alpha-KLuW2O8 by r²SCAN+D3 -> longitudinal speed of sound 4.68 km/s, transverse speed of sound 2.39 km/s, Debye temperature 335 K [measured: Debye temperature = 303 K (calorimetric, T^3 term of the low-temperature heat capacity)]
fluorite-type LuH2 (space group Fm-3m) by rVV10 -> longitudinal speed of sound 4.32 km/s, transverse speed of sound 2.53 km/s, Debye temperature 377 K [measured: Debye temperature = 361 K]
monoclinic Cu2GeS3 (space group Cc) by rev-vdW-DF2 -> longitudinal speed of sound 5.20 km/s, transverse speed of sound 2.72 km/s, Debye temperature 338 K [measured: longitudinal speed of sound = 5.66 km/s (298 K, ultrasonic), Debye temperature = 254 K (300 K)]
HgCr2Se4 (mercury chromium selenide) (space group #227) by optB86b-vdW -> longitudinal speed of sound 3.91 km/s, transverse speed of sound 1.85 km/s, Debye temperature 218 K [measured: Debye temperature = 540 K (spinel, high temperature range)]
V (space group #229) by MS2 -> longitudinal speed of sound 5.79 km/s, transverse speed of sound 1.50 km/s, Debye temperature 165 K [measured: longitudinal speed of sound = 6000 m/s, or 6 km/s (bcc), transverse speed of sound = 2.806 km/s (298 K, quasi-isotropic), Debye temperature = 382 K (bcc, calorimetric, purity above 99.99%, low-temperature specific heat)]
C16 Zr2Ni by r²SCAN+rVV10 -> longitudinal speed of sound 4.52 km/s, transverse speed of sound 1.59 km/s, Debye temperature 196 K [measured: longitudinal speed of sound = 4.3 km/s (tetragonal CuAl2-type, 300 K, ultrasonic sound velocity), transverse speed of sound = 1.801 km/s (tetragonal CuAl2-type, 300 K, ultrasonic sound velocity), Debye temperature = 216 K (CuAl2 type)]
AlAs (aluminum arsenide) by SCAN -> longitudinal speed of sound 6.06 km/s, transverse speed of sound 3.49 km/s, Debye temperature 403 K [measured: longitudinal speed of sound = 5.7 km/s (approximate, derived from GaAs/AlAs superlattice line frequencies with elastic model, along growth axis, Raman folded acoustic phonons), Debye temperature = 417 K (cubic, 300 K)]
alpha-Al2O3 (space group R-3c) by r²SCAN+D4 -> longitudinal speed of sound 11.0 km/s, transverse speed of sound 6.47 km/s, Debye temperature 1046 K [measured: longitudinal speed of sound = 10.84 km/s (corundum, isotropic polycrystalline average), transverse speed of sound = 6.373 km/s (polycrystal, 298 K, ultrasonic interferometry), Debye temperature = 1040 K (corundum, approximate value)]
CuFeS2 (space group I-42d) by GGA-PBEsol -> longitudinal speed of sound 4.92 km/s, transverse speed of sound 2.15 km/s, Debye temperature 280 K [measured: longitudinal speed of sound = 4.72 km/s (tetragonal chalcopyrite, ceramic, 300 K, ultrasonic 5 MHz transducer), transverse speed of sound = 2.536 km/s (tetragonal chalcopyrite, ceramic, 300 K, ultrasonic 5 MHz transducer), Debye temperature = 294 K (chalcopyrite)]
CsCl-type CsBr by r²SCAN+rVV10 -> longitudinal speed of sound 2.69 km/s, transverse speed of sound 1.56 km/s, Debye temperature 153 K [measured: longitudinal speed of sound = 2.491 km/s (CsCl type, single crystal, 286 K, Hill average of single-crystal constants, ultrasonic pulse), transverse speed of sound = 1.393 km/s (CsCl structure, polycrystal, derived from elastic constants and density, VRH average), Debye temperature = 149 K (CsCl structure, 298 K, from elastic constants, from room-temperature elastic constants)]
ThCr2Si2-type BaPd2As2 (space group I4/mmm) by r²SCAN+rVV10 -> longitudinal speed of sound 4.07 km/s, transverse speed of sound 2.19 km/s, Debye temperature 262 K [measured: BaPd2As2 (ThCr2Si2-type tetragonal, I4/mmm): Debye temperature = 144 K (single crystal, calorimetric, specific heat)]
scheelite-type SrMoO4 (space group #88) by revPBE+D3 -> longitudinal speed of sound 4.87 km/s, transverse speed of sound 2.68 km/s, Debye temperature 359 K [measured: longitudinal speed of sound = 5.079 km/s (Hill average from single-crystal elastic constants, ultrasonic pulse), transverse speed of sound = 2.83 km/s (298 K, Hill average from single-crystal elastic constants, ultrasonic pulse), Debye temperature = 252 K (scheelite, from elastic constants)]